Formula; Symmetry; System; lab value; Theory; Remark; Result
Mo4SSe3Te4; Cm; +3.6% shear strain between [010] and [100]; -; HSE06@PBE; -; computed minimum direct energy gap 1.356 eV
C16H4F10N4; P-1; -; -; DSH; doubtful: the step to a band edge, which was taken from another method's bands, may not hold here; computed minimum direct energy gap 5.090 eV
CsB3S5; P1; -; -; DD-r²SCANH; -; computed minimum direct energy gap 4.508 eV
Ba2LaNbO6; C2/m; -; -; DFT-r2SCAN; -; computed minimum direct energy gap 3.700 eV
RaCaScNbO6; F-43m; -; -; DFT-r2SCAN; -; computed minimum direct energy gap 3.251 eV
ZrTiSnS6; P3m1; -; -; r²SCAN+rVV10; -; computed minimum direct energy gap 0.800 eV
ZrMnO4; P21/c; on the lattice of TiMnO4; -; DFT-HSE06; -; "computed minimum direct energy gap 2.739 eV; largest local spin magnetic moment μ_spin 2.810 Bohr magnetons"
C15H10O2; P-1; at 3 GPa; -; HSE06+D3; -; computed minimum direct energy gap 2.291 eV
NaAlS2; R-3m; on the lattice of AgAlS2; -; DD-r²SCANH+SOC; -; computed minimum direct energy gap 3.365 eV
CaB6 (calcium hexaboride); Pm-3m; -; band gap 1.0 eV, Young's modulus 452 GPa (CaB6 type); DFT-HSE06; -; "computed minimum direct energy gap 0.407 eV; polycrystalline shear modulus in the Voigt-Reuss-Hill approximation 91.56 GPa; modulus of elasticity (Hill average) 229.7 GPa; C11 456.6 GPa; C12 5.51 GPa; C44 44.84 GPa"
cubic inverse perovskite Ca3GeO; -; at 3 GPa; Ca3GeO (Imma): optical gap 0.8 eV (from a Tauc plot for a direct gap, at room temperature, by diffuse reflectance, on a pressed powder); B3LYP; -; "computed minimum direct energy gap 0.956 eV; median optical transition energy E_med 3.578 eV"
F (fluorine); Cmce; -; -; r²SCANh; -; computed minimum direct energy gap 5.074 eV
pyrochlore indium disilicate; -; +5.4% shear strain between [001] and [110]; -; DFT-HSE06; -; "computed minimum direct energy gap 4.335 eV; strain energy 7.628 meV per atom; shear stress 4.807 GPa"
SO2 (sulphur dioxide); Aea2; at 2 GPa; -; evGW0@r²SCAN; -; computed minimum direct energy gap 7.391 eV
ilmenite-type LN; -; -; LiNbO3 (R3c): smallest direct gap 3.9 eV (single crystal, 298 K, direct transition); DFT (LDA); -; computed minimum direct energy gap 3.940 eV
Cd2SSe; I41/amd; -; -; DFT-HSE06; -; computed minimum direct energy gap 1.494 eV